When marcasite-type rhodium dinitride (+1.6% uniaxial strain along [010], other dimensions held) is calculated with BLYP, the density of states within about 0.2 eV of the Fermi level is 0.539 states/eV per atom.

When Cs2TaOBr5 [I4mm] is calculated with SG4, the volume is 35 Å³/atom.

When CoIrMo4Si2 [P-4m2] is calculated with r2SCAN meta-GGA, the volume is 14 Å³/atom.

We ran DFT-LDA on AgRu5W4 [C2/m] and found that its theoretical band gap is 0.0 eV.

We ran rSCAN on SnZrO3 [P4mm] and found that its hole mass (harmonic mean over directions) is 0.541 m_e.

When Hg6Mg2S5Se3 [P3m1] is calculated with HSE06 hybrid DFT, the theoretical band gap is 0.4 eV.

When FeRu2Ga [Fm-3m] (at 6 GPa) is calculated with v2-sregTM, the theoretical band gap is 0.0 eV.

When C13H11Br2N2Sb [Cm] (+0.8% biaxial strain in the (001) plane) is calculated with HSE06 hybrid DFT, the theoretical band gap is 3.0 eV.

We ran WC on TiZrSi [I4/mmm] and found that its density of states within about 0.2 eV of the Fermi level is 0.881 states/eV per atom.

In the lab, NbNaS2 (P63/mmc) shows a volume of 17.81 Å³/atom (diffraction). We ran r2SCAN meta-GGA on NbNaS2 [P-6m2] and found that its volume is 18 Å³/atom.

We ran r2SCAN meta-GGA on C16H16N2Se4 [P-1] and found that its theoretical band gap is 1.3 eV.

When Sc5Zr3Mg6 [Amm2] (Amm2 order with 50% unlike pairs) is calculated with MACE-MPA-0 (machine-learned potential), the volume is 23 Å³/atom.